- rock-salt PbTe (space group Fm-3m): DFT (r2SCAN) mean atomic volume 35 Å3/atom; vs experiment: volume 29.18 Å³/atom (diffraction)
- SnO2 (space group C2, #5), under biaxial strain of -2% in the (001) plane: PBE0@PBE calculated min. direct gap 4.816 eV; vs experiment: SnO2 (P42/mnm): band gap 3.6 eV (n-type)
- NbCoCu (space group Imma, #74), under biaxial strain of -0.8% in the (001) plane: DFT (r2SCAN) calculated bandgap energy 0.0 eV
- t-Te, -0.75% [11-20] uniaxial strain: PBE+D3(BJ) (remark: without LO-TO splitting) highest Γ-point phonon frequency 125 1/cm; vs experiment: unstrained Te (trigonal, P3121): highest zone-centre phonon 140 cm⁻¹ (300 K, Raman scattering)